Simulation summary

Q: What does vdW-DF3-opt2 give for Tl₅O₂ (R3m)?
A: The volume is 24 Å³/atom.

Task: estimate the r2SCAN meta-GGA result for NaSCN (R3m).
Answer: volume 20 Å³/atom
Measurements on NaSCN (Pnma) find a volume of 19.36 Å³/atom (diffraction).

Task: estimate the r2SCAN meta-GGA result for Ru₃SnC (Pm3̄m).
Answer: volume 13 Å³/atom

Task: estimate the r2SCAN+rVV10 result for Rb₂Ag₃BH₄ (P3).
Answer: volume 20 Å³/atom

Task: estimate the r2SCAN meta-GGA result for NaCa₃Ag₂P₃ (Amm2).
Answer: volume 21 Å³/atom

Q: What does r2SCAN meta-GGA give for Li₅BaF₇ (P31c)?
A: The volume is 11 Å³/atom.

Task: estimate the r2SCAN meta-GGA result for Mg2ThSiN4 (I-42m).
Answer: volume 12 Å³/atom

Task: estimate the r2SCAN meta-GGA result for KAu4In6 (P-6m2).
Answer: volume 23 Å³/atom
In experiments on it, the volume is 22.70 Å³/atom (293 K, diffraction).

Q: What does r2SCAN meta-GGA give for Nb₂MoGe₂ (P4/mbm)?
A: The volume is 16 Å³/atom.

Q: What does r2SCAN meta-GGA give for Li₂BeGe (P6₃/mmc)?
A: The volume is 14 Å³/atom.

Q: What does r2SCAN meta-GGA give for HfW₂N (P4/nmm)?
A: The volume is 14 Å³/atom.

Task: estimate the r2SCAN+U result for Pb₂CoTaO₆ (Fm3̄m) (spin-restricted).
Answer: volume 12 Å³/atom

Task: estimate the r2SCAN meta-GGA result for YB6 (Pm-3m).
Answer: volume 10 Å³/atom

Task: estimate the r2SCAN+rVV10 result for TlBiS₂ (P6₃/mmc).
Answer: volume 27 Å³/atom
Experiment gives TlBiS2 (R-3m) a volume of 26.59 Å³/atom (295 K, diffraction).

Task: estimate the HSE06 hybrid DFT result for low-temperature orthorhombic NaCN (Pmmn).
Answer: volume 16 Å³/atom

Task: estimate the r2SCAN meta-GGA result for LiAl3 (P63/mmc).
Answer: volume 16 Å³/atom

Task: estimate the optB86b-vdW result for 3R-WSe₂.
Answer: volume 21 Å³/atom
In the lab, WSe2 (P63/mmc) shows a volume of 20.15 Å³/atom (diffraction).

Task: estimate the r2SCAN+rVV10 result for NH₄Br (P4̄3m).
Answer: volume 11 Å³/atom
Measurements on it find a volume of 10.67 Å³/atom (diffraction).

Task: estimate the r2SCAN meta-GGA result for K₂BeTiO₄ (P2₁).
Answer: volume 14 Å³/atom

Q: What does r2SCAN meta-GGA give for Ag₃(SeO₄)Cl (P4̄3m)?
A: The volume is 16 Å³/atom.

Task: estimate the r2SCAN+U result for Na₃FeF₆ (R3).
Answer: volume 13 Å³/atom
Experimentally, Na3FeF6 (P21) has a volume of 12.60 Å³/atom (diffraction).

Task: estimate the HSE06 hybrid DFT result for BiMg₂O₂(PO₄) (Cmcm).
Answer: volume 12 Å³/atom
In the lab, BiMg2O2(PO4) (Pnma) shows a volume of 12.25 Å³/atom (diffraction).

Q: What does r2SCAN+rVV10 give for Cs₂S₂O₈ (C2/m)?
A: The volume is 20 Å³/atom.
Measurements on Cs2S2O8 (P21/c) find a volume of 18.15 Å³/atom (diffraction).

Q: What does r2SCAN meta-GGA give for Hg₂Pt₃O₈ (R3̄m)?
A: The volume is 13 Å³/atom.